First-principles data

When trigonal HfMoN2 in No. 164 (-1.6% biaxial strain in the (10-10) plane) is calculated with r²SCAN, the average volume per atom is 10.7 Å³/atom.
We ran r²SCAN on NaAg2MnF6 in P21/c and found that its largest atomic spin magnetic moment is 3.760 μ_B.
We ran MACE-MPA-0 (machine-learned potential) on orthorhombic W4Ag in No. 69 (+1.2% biaxial strain in the (001) plane) and found that its strain energy is 5.998 meV per atom and its mean in-plane stress σ∥ (positive = tensile) is 4.817 GPa.
When rhombohedral CuMgSe2 in No. 160 (+2% uniaxial strain along [0001], other dimensions held) is calculated with GGA-PBEsol, the electronic DOS in a window of about ±0.2 eV centered on the Fermi energy is 0.593 states/eV per atom, the mean carrier speed at the Fermi energy is 3.489 10⁵ m/s, the strain energy is 2.262 meV per atom and the uniaxial stress σ (positive in tension) is 1.711 GPa.
We ran GGA-PBE on cubic vanadium mononitride in No. 225 and found that its heat of formation is -1.05 eV atom⁻¹. In experiments on it, the formation enthalpy is -217.2 kJ/mol (298 K).
When tetragonal AlSiGeNbO8 in No. 119 is calculated with LDA, the hole effective mass (harmonic mean over directions) is 2.265 m_e, the Hill shear modulus is 73.39 GPa, the Hill-averaged Young's modulus is 199.7 GPa, the C11 is 361.3 GPa and the C12 is 149.6 GPa.
We ran GGA-PBE on orthorhombic TiTaSi4 in No. 22 (-2.4% uniaxial strain along [100]) and found that its average volume per atom is 14.2 Å³/atom.
When GaAlN2 in Pmn21 is calculated with r²SCAN, the calculated band gap is 3.37 eV.
We ran GGA-PBEsol on a sheet of NbSSe (-1% biaxial strain in its plane) (remark: doubtful) and found that its WF is 5.63 eV.
When pyrite-type germania (at 12 GPa) is calculated with rigid-ion Morse (force field) (remark: without LO-TO splitting), the highest-frequency Γ mode without LO–TO splitting is 953 cm-1. Experimentally, GeO2 (rutile-type, P42/mnm) at ambient pressure has a highest zone-centre phonon of 873 cm⁻¹ (300 K, micro-Raman spectroscopy).
When CaMgCl4 in C2/m (C2/m order with 50% unlike pairs) is calculated with r2SCAN+rVV10, the average volume per atom is 24.8 Å³/atom.
When Co3Ni2Si10 in R-3m (-1.6% biaxial strain in the (11-20) plane) is calculated with MACE-MPA-0 (machine-learned potential), the average volume per atom is 12.9 Å³/atom.
We ran MACE-MPA-0 (machine-learned potential) on monoclinic AlGa5N6 in No. 8 (remark: without LO-TO splitting) and found that its highest-frequency Γ mode without LO–TO splitting is 708 cm-1.
When hexagonal GeHfO4 in No. 186 is calculated with rSCAN, the calculated minimum direct band gap is 5.152 eV.
When orthorhombic NbW3Se8 in No. 25 is calculated with r²SCAN, the electronic DOS in a window of about ±0.4 eV centered on the Fermi energy is 0.263 states/eV per atom.
We ran r²SCAN on orthorhombic Si3C2Ge in No. 44 (-2% biaxial strain in the (001) plane) (remark: doubtful) and found that its strain energy is 9.906 meV per atom.
We ran PET-OMAD-S (machine-learned potential) on rhombohedral Hf3Ti4N7 in No. 166 (at 4 GPa) and found that its average volume per atom is 10.0 Å³/atom.
When hexagonal Nb5N6 in No. 193 (+1% biaxial strain in the (11-20) plane) is calculated with PET-MAD-S 1.6 (machine-learned potential), the strain energy is 3.480 meV per atom and the mean in-plane stress σ∥ (positive = tensile) is 4.973 GPa.
When monoclinic HfTi7Si7Ge in No. 6 is calculated with TPSS (remark: doubtful: it includes the strain energy of another functional's geometry), the heat of formation is -0.81 eV atom⁻¹.
We ran PET-OMat-S (machine-learned potential) on WPtTe4 in P-3m1 (remark: doubtful: it relaxed to a cell whose proportions differ from the given one's by over 8%) and found that its heat of formation is -0.08 eV atom⁻¹.
We ran GGA-PBE on rhombohedral AuAlSTe in No. 160 and found that its crystal density is 5.871 g/cm³, its nearest-neighbor distance averaged over all atoms is 2.410 angstrom, its length of lattice vector a is 4.250 angstrom and its average Al-site bond length (first coordination sphere) is 2.227 angstrom.
We ran MACE-MPA-0 (machine-learned potential) on tetragonal TaSnC2 in No. 115 and found that its C44 is 38.80 GPa, its VRH Poisson's ratio is 0.359, its aggregate compressional wave velocity VP is 4.338 km/s, its polycrystalline transverse sound velocity is 2.034 km/s and its Debye temperature ΘD from the average sound velocity is 272.6 K.
When SnSiO4 in Cmmm is calculated with PBE0@PBE, the calculated minimum direct band gap is 4.449 eV.
When BaSrTi2O6 in Fm-3m is calculated with GGA-PBE, the average volume per atom is 12.7 Å³/atom.
We ran GGA-PBE on tetragonal Ca2FeNbO6 in No. 123 and found that its heat of formation is -2.48 eV atom⁻¹.
When tetragonal hafnia (-3.6% biaxial strain in the (100) plane) is calculated with revPBE, the average volume per atom is 11.0 Å³/atom. In experiments on unstrained HfO2 (P21/c), the volume is 11.53 Å³/atom (diffraction).
When a sheet of MoS2 (+2% uniaxial strain along a shortest lattice vector, other dimensions held) is calculated with r²SCAN, the electron affinity is 4.52 eV.
We ran GGA-PBEsol on tetragonal TaWAl6 in No. 123 and found that its crystal density is 7.162 g/cm³, its nearest-neighbor distance averaged over all atoms is 2.746 angstrom, its length of lattice vector a is 3.987 angstrom, its lattice constant c is 7.681 angstrom and its average Al-site bond length (12 nearest neighbors) is 2.785 angstrom.
When tetragonal Li2PdH4 in No. 139 is calculated with GW (G0W0 from PBE), the calculated minimum direct band gap is 3.387 eV.
We ran PET-OMAD-S+D3(BJ) (machine-learned potential) on monoclinic SnSi3CGe3 in No. 8 (+1% uniaxial strain along [100]) and found that its average volume per atom is 18.9 Å³/atom.
We ran r²SCAN on tetragonal palladium(II) oxide in No. 131 (on the lattice of NiO) and found that its electronic DOS in a window of about ±0.2 eV centered on the Fermi energy is 0.048 states/eV per atom.
When TiMo3Se4Te4 in P3m1 (+1% biaxial strain in the (0001) plane) is calculated with PBE+D3(BJ), the lattice strain perpendicular to the (0001) planes is -0.514 %.